| Compound | Symmetry | System | lab value | Functional | Remark | Result |
|---|---|---|---|---|---|---|
| Ni3CuPt2 | C2/m | - | - | SevenNet-0 (machine-learned potential) | - | polycrystalline shear modulus in the Voigt-Reuss-Hill approximation 47.49 GPa; Young's modulus (Voigt–Reuss–Hill average) 132.4 GPa; max. Γ phonon freq. (computed cell) 236.5 cm-1; ΔH_mix relative to NiPt (R-3m) and NiCu (R-3m) -24.23 meV atom⁻¹; Poisson's ratio (Voigt–Reuss–Hill average) 0.394; longitudinal acoustic velocity (polycrystalline average) 4.476 km s⁻¹ |
| TaMo5 | P-3m1 | - | - | DFT-r2SCAN | - | ρλ figure of merit for c-axis transport 7.335 10⁻¹⁶ Ω m² |
| Fe2IrAl3 | P4/mmm | - | - | DFT-PBEsol | - | magnetic moment 0.18 μB per atom |
| Mg4ScAg | P4/mmm | - | - | PET-MAD-S 1.6 (machine-learned potential) | - | formation enthalpy -0.10 eV/atom |
| Fe3Ga | Immm | +1% uniaxial deformation along [010] | unstrained Fe3Ga (Fm-3m): ordered moment = 2.18 μB (for Fe, 298 K, site D) | DFT (LDA) | - | density of electronic states g(E) within roughly 0.2 eV on either side of the Fermi level 1.183 states/eV per atom; avg. Fermi velocity vF 1.859 10⁵ m/s; spin polarization near EF -4.83 %; maximum site-projected spin moment 1.792 Bohr magnetons; strain-induced change in total energy 0.285 meV atom⁻¹; uniaxial stress σ (positive in tension) 1.233 GPa |
| Ag2CdSnSTe3 | Cm | -1% uniaxial deformation along [010] | - | PET-OMat-S (machine-learned potential) | - | average volume per atom 32.1 Å³/atom |
| Hf2RuN3 | Immm | - | - | r²SCAN+rVV10 | - | average volume per atom 11.0 Å³/atom |
| RbLi2As | Fm-3m | - | - | DFT (LDA) | - | electron effective mass 0.14 m₀ |
| KIO3 | P63 | - | KIO3 (P1): optical gap = 4.02 eV (single crystal, 298 K, optical absorption edge) | HISS | - | theoretical band gap 6.58 eV |
| RbScC2S5O | P1 | - | - | DFT-PBEsol | - | formation enthalpy -0.74 eV/atom |
| ZnHg4S4Te | I-4 | - | - | LC-ωPBE | - | average volume per atom 24.9 Å³/atom |
| CaInCrF6 | P312 | on the lattice of CaInVF6 | - | SevenNet-l3i5 (machine-learned potential) | without LO-TO splitting | highest-frequency Γ mode without LO–TO splitting 467 cm-1 |
| SnPtS2Te2 | P2/m | - | - | optB88-vdW | - | formation enthalpy -0.41 eV/atom |
| AlPSSe3 | P1 | - | - | PBEsol+D3 | without LO-TO splitting | highest-frequency Γ mode without LO–TO splitting 502 cm-1 |
| PtCd5 | P-62m | - | - | PET-OMat-S (machine-learned potential) | - | bulk elastic modulus 76 GPa |
| MgCu2Ga | P4/mmm | - | - | HISS | - | density of electronic states g(E) within roughly 0.2 eV on either side of the Fermi level 0.220 states/eV per atom; avg. Fermi velocity vF 12.37 10⁵ m/s |
| B2PSb | R3m | +1% uniaxial deformation along [0001] | - | DFT-r2SCAN | - | frequency of the lowest Γ-point optical mode (negative values denote imaginary frequencies) 86.49 cm-1; lattice thermal conductivity (κxx + κyy + κzz)/3 at 300 K 107.7 W/m-K; κ_lat ⊥ c at 300 K 139.9 W/m-K; direction-averaged lattice contribution to the thermal conductivity at 300 K with every element isotopically pure 128.4 W/m-K |
| In2Ga2AsSb2P | Pm | - | - | SOGGA | - | max. Γ phonon freq. (computed cell) 310.2 cm-1; ΔH_mix relative to In2Ga2AsSb3 (Pm) and In2Ga2AsP3 (Pm) 31.53 meV atom⁻¹ |
| Sc2AgCu | Cmcm | - | - | DFT-r2SCAN | - | density 5.866 g/cm^3; nearest-neighbor distance averaged over all atoms 2.833 Å; unit-cell edge length a 6.711 Å; unit cell dimension b 9.443 Å; c lattice constant 4.669 Å; avg. NN distance at the Cu site (14 neighbors) 3.065 Å |
| SnGeSSe | R3m | at 1.5 GPa | - | SCAN+rVV10 | - | average volume per atom 23.0 Å³/atom |
| AlB2-type yttrium disilicide | - | +2.4% uniaxial deformation along [1-100] | unstrained YSi2 (P6/mmm): volume = 17.71 Å³/atom (diffraction) | SCAN+rVV10 | - | average volume per atom 18.7 Å³/atom |
| Sr3Ta2O8 | R-3m | - | - | r²SCAN+D3(BJ)-ATM | - | theoretical Eg (direct) 4.892 eV |
| KNaCa2Br6 | R3 | in the unit cell of KNaSr2Br6 | - | DFT-HSE06 | - | theoretical Eg (direct) 5.495 eV |
| PdNi2Ga | P4/mmm | +1.6% biaxial strain in the (110) plane | - | DFT-r2SCAN | - | frequency of the lowest Γ-point optical mode (negative values denote imaginary frequencies) 114.5 cm-1 |
| Zn3BN3 | P4/mmm | - | - | DFT-r2SCAN | - | density of electronic states g(E) within roughly 0.2 eV on either side of the Fermi level 0.045 states/eV per atom |
| Ga5AlP6 | Pmm2 | - | - | DFT-r2SCAN | - | average volume per atom 20.3 Å³/atom |
| AlBrI2 | P-1 | - | - | rVV10 | - | frequency of the lowest Γ-point optical mode (negative values denote imaginary frequencies) 26.48 cm-1 |
| TiMo2Al | Ama2 | - | - | EAM (force field) | - | polycrystalline shear modulus in the Voigt-Reuss-Hill approximation 71.45 GPa; Young's modulus (Voigt–Reuss–Hill average) 187.6 GPa; Poisson's ratio (Voigt–Reuss–Hill average) 0.313; longitudinal acoustic velocity (polycrystalline average) 6.331 km s⁻¹; S-wave velocity of the polycrystalline material 3.303 km s⁻¹; θD^el 428.7 K |
| AuSbS2 | Pnma | - | - | HSE06+D3(BJ) | - | formation enthalpy -0.14 eV/atom |
| MgZn3O4 | P-4m2 | - | Mg0.25Zn0.75O (alloy, wurtzite, P63mc): band gap = 3.8 eV (film, 300 K, optical absorption) | r²SCANh | - | theoretical band gap 2.59 eV |
| NaHF | C2/m | - | - | DFT-PBEsol | without LO-TO splitting | highest-frequency Γ mode without LO–TO splitting 4060 cm-1 |
| Sn2Pb3Si3 | Cmm2 | under biaxial strain of +1% in the (001) plane, other dimensions fixed | - | DFT-r2SCAN | - | frequency of the lowest Γ-point optical mode (negative values denote imaginary frequencies) 20.04 cm-1 |